| crystal | symmetry | system | method | remark | result | measured |
|---|---|---|---|---|---|---|
| NaTmO2 | #141 | (001) facet, 5.1-Å-thick slab | GGA-PBE | - | mean NN distance 2.235 Å; separation of the film's two opposite outermost atomic planes 3.051 Å; shortest interatomic distance 2.170 Å | - |
| BaPbTi2O6 | #25 | point defect H_i^{0}, 30-atom supercell, elemental reference states | GGA-PBEsol | - | formation energy E_f 0.73 eV | - |
| In2SeS | #31 | - | PET-MAD-S 1.6 (machine-learned potential) | - | mean atomic volume 26.2 Å^3/atom | - |
| Zn2SeTe | #156 | (11-20) facet, 6.2-Å-thick slab | HSEsol | - | calculated direct band gap 3.033 eV | bulk ZnSe0.5Te0.5 (alloy, F-43m): band gap 2.3 eV |
| SnGeSeTe | #160 | (11-20) facet, 19.1-Å-thick slab | GGA-PBEsol | doubtful: it includes the strain energy of another functional's geometry | surface energy per unit area 0.38 J m⁻² | - |
| CaAl2Ge2 | P-3m1 | (11-20) surface, 8.4 Å film | PBEsol+D3(BJ) | - | calculated energy gap 0.36 eV | - |
| Ga3Al2As2Sb3 | #8 | - | HSE06@PBE | - | calculated widest DOS gap near the Fermi level EF 0.958 eV; calculated HOMO-LUMO gap 0.958 eV | - |
| anatase-type ZrO2 | I41/amd | (001) surface, 8.1 Å film | HSE06@PBE | - | electron affinity (EA) 1.94 eV | ZrO2 (phase not stated): electron affinity 2.5 eV |
| HfZrO4 | #4 | (001) facet, 10.5-Å-thick slab | GGA-PBE | - | ionisation energy 3.78 eV | - |
| Si4C3Ge | P-43m | neutral C vacancy, 64-atom cell, from the pure elements | PBE+D3 | doubtful: it includes the strain energy of another functional's geometry | formation energy E_f -0.29 eV | - |
| nickeline (NiAs) | - | - | GGA-PBEsol | - | electronic density of states near the Fermi level (within about 0.4 eV) 0.569 states/eV per atom | - |
| Sr3CaMg8 | #156 | - | PET-MAD-S 1.6 (machine-learned potential) | - | GH 16.84 GPa; VRH Young's modulus 41.29 GPa; ω_max(Γ) of the simulation cell 238.6 1/cm; CaMg2–SrMg2 mixing energy (P63/mmc endmembers as reference) 2.215 meV atom⁻¹; polycrystalline Poisson's ratio ν (Hill average) 0.226; vL (polycrystal) 4.648 km/s | - |
| Zn3STe2 | #119 | - | GLLB-SC | - | hole effective mass mh* harmonically averaged over directions 0.246 m_e | - |
| SrCaVTaO6 | #47 | - | r²SCAN | doubtful: it includes the strain energy of another functional's geometry | ΔEf -3.17 eV per atom | - |
| rhombohedral Bi2Se3 | #166 | two-dimensional structure, 1L | PBEsol+D3 | - | calculated energy gap 0.86 eV | Bi2Se3 (tetradymite-type, 2 quintuple layers, R-3m): optical gap 0.8 eV (few layers, film, 2 layers, optical absorption) |
| GaVC2 | P63mc | (11-20) surface, 8.2 Å film | revPBE | - | calculated direct band gap 0.570 eV | - |